G₀W₀@r²SCAN predicts that ordered W$_{0.5}$Mo$_{0.5}$S$_{2}$ (P$\bar{6}$m2) (start: r²SCAN) has a min. E$_{g}$^dir (G0W0, r2SCAN start) of 1.99 eV and a smallest vertical gap minus band gap by single-shot GW on r2SCAN orbitals of 0.27 eV. Experiment gives W0.5Mo0.5S2 (alloy, P63/mmc) a smallest direct gap of 1.92 eV (80 K, reflectance).
G₀W₀@r²SCAN gives Ca$_{2}$H$_{3}$I (P$\bar{3}$m1) (start: r²SCAN) a min. E$_{g}$^dir (G0W0, r2SCAN start) of 4.34 eV and a smallest vertical gap minus band gap by single-shot GW on r2SCAN orbitals of 0.92 eV.
G₀W₀@r²SCAN gives CsCuO$_{2}$ (Immm) (start: r²SCAN) a min. E$_{g}$^dir (G0W0, r2SCAN start) of 3.52 eV and a smallest vertical gap minus band gap by single-shot GW on r2SCAN orbitals of 0.37 eV.
G₀W₀@r²SCAN gives ordered In$_{0.5}$Ga$_{0.5}$S (R3m) (start: r²SCAN) a min. E$_{g}$^dir (G0W0, r2SCAN start) of 2.28 eV and a smallest vertical gap minus band gap by single-shot GW on r2SCAN orbitals of 0.00 eV.
G₀W₀@r²SCAN predicts that cubic CsSnBr3 (Pm-3m) (start: r²SCAN) has a min. E$_{g}$^dir (G0W0, r2SCAN start) of 1.19 eV and a smallest vertical gap minus band gap by single-shot GW on r2SCAN orbitals of 0.00 eV.
G₀W₀@r²SCAN gives K$_{2}$P$_{3}$ (Fmmm) a min. E$_{g}$^dir (G0W0, r2SCAN start) of 1.94 eV and a smallest vertical gap minus band gap by single-shot GW on r2SCAN orbitals of 0.00 eV.
G₀W₀@r²SCAN predicts that lanthanum aluminate (Imma) has a min. E$_{g}$^dir (G0W0, r2SCAN start) of 5.74 eV and a smallest vertical gap minus band gap by single-shot GW on r2SCAN orbitals of 0.00 eV. In experiments on LaAlO3 (R-3c), the band gap is 5.6 eV (single crystal, optical measurement).
G₀W₀@r²SCAN gives spinel SnGe$_{2}$N$_{4}$ a min. E$_{g}$^dir (G0W0, r2SCAN start) of 2.88 eV and a smallest vertical gap minus band gap by single-shot GW on r2SCAN orbitals of 0.13 eV.
G₀W₀@r²SCAN gives RbHg(NO$_{2}$)$_{3}$ (R3) a min. E$_{g}$^dir (G0W0, r2SCAN start) of 4.28 eV and a smallest vertical gap minus band gap by single-shot GW on r2SCAN orbitals of 0.95 eV.
G₀W₀@r²SCAN gives Na$_{3}$H$_{3}$Se$_{2}$S (P3m1) (start: r²SCAN) a min. E$_{g}$^dir (G0W0, r2SCAN start) of 5.07 eV and a smallest vertical gap minus band gap by single-shot GW on r2SCAN orbitals of 0.00 eV.
G₀W₀@r²SCAN predicts that monoclinic Sr2CdWO6 has a min. E$_{g}$^dir (G0W0, r2SCAN start) of 5.23 eV and a smallest vertical gap minus band gap by single-shot GW on r2SCAN orbitals of 0.09 eV.
G₀W₀@r²SCAN predicts that Li$_{3}$Sb(BO$_{3}$)$_{2}$ (P2$_{1}$/c) has a min. E$_{g}$^dir (G0W0, r2SCAN start) of 4.53 eV and a smallest vertical gap minus band gap by single-shot GW on r2SCAN orbitals of 0.00 eV.
G₀W₀@r²SCAN predicts that antimony selenoiodide (Pnma) has a min. E$_{g}$^dir (G0W0, r2SCAN start) of 2.22 eV and a smallest vertical gap minus band gap by single-shot GW on r2SCAN orbitals of 0.05 eV.
G₀W₀@r²SCAN gives rhombohedral CsGeCl3 (R3m) a min. E$_{g}$^dir (G0W0, r2SCAN start) of 3.38 eV and a smallest vertical gap minus band gap by single-shot GW on r2SCAN orbitals of 0.00 eV.
G₀W₀@r²SCAN gives zinc-blende beryllium telluride a min. E$_{g}$^dir (G0W0, r2SCAN start) of 5.07 eV and a smallest vertical gap minus band gap by single-shot GW on r2SCAN orbitals of 1.82 eV. As measured, BeTe (F-43m) has a smallest direct gap of 4.1 eV (zinc blende, 300 K, optical reflection).
G₀W₀@r²SCAN predicts that CsYTe$_{2}$ (R$\bar{3}$m) (start: r²SCAN) has a min. E$_{g}$^dir (G0W0, r2SCAN start) of 3.05 eV and a smallest vertical gap minus band gap by single-shot GW on r2SCAN orbitals of 0.45 eV.
G₀W₀@r²SCAN predicts that lithium aluminum disulfide (Pna2$_{1}$) has a min. E$_{g}$^dir (G0W0, r2SCAN start) of 6.31 eV and a smallest vertical gap minus band gap by single-shot GW on r2SCAN orbitals of 0.00 eV.
G₀W₀@r²SCAN gives CsScO$_{2}$ (R3m) a min. E$_{g}$^dir (G0W0, r2SCAN start) of 5.22 eV and a smallest vertical gap minus band gap by single-shot GW on r2SCAN orbitals of 0.79 eV.
G₀W₀@r²SCAN predicts that InBF4 (P213) has a min. E$_{g}$^dir (G0W0, r2SCAN start) of 7.98 eV and a smallest vertical gap minus band gap by single-shot GW on r2SCAN orbitals of 0.00 eV.
G₀W₀@r²SCAN gives GeWO$_{4}$ (Cc) (start: r²SCAN) a min. E$_{g}$^dir (G0W0, r2SCAN start) of 2.36 eV and a smallest vertical gap minus band gap by single-shot GW on r2SCAN orbitals of 0.05 eV.
G₀W₀@r²SCAN predicts that CdSn4Te5 (P3m1) (start: r²SCAN) has a min. E$_{g}$^dir (G0W0, r2SCAN start) of 0.88 eV and a smallest vertical gap minus band gap by single-shot GW on r2SCAN orbitals of 0.00 eV.
G₀W₀@r²SCAN gives lead fluoride (Fm$\bar{3}$m) (start: r²SCAN) a min. E$_{g}$^dir (G0W0, r2SCAN start) of 7.29 eV and a smallest vertical gap minus band gap by single-shot GW on r2SCAN orbitals of 0.16 eV. In experiments on it, the band gap is 5.0 eV (CaF2 type, approximate).
G₀W₀@r²SCAN gives CsNa$_{2}$BAs$_{2}$ (I4/mmm) (start: r²SCAN) a min. E$_{g}$^dir (G0W0, r2SCAN start) of 3.33 eV and a smallest vertical gap minus band gap by single-shot GW on r2SCAN orbitals of 0.20 eV.
G₀W₀@r²SCAN gives NaAuF2 (R-3m) (start: r²SCAN) a min. E$_{g}$^dir (G0W0, r2SCAN start) of 4.86 eV and a smallest vertical gap minus band gap by single-shot GW on r2SCAN orbitals of 1.31 eV.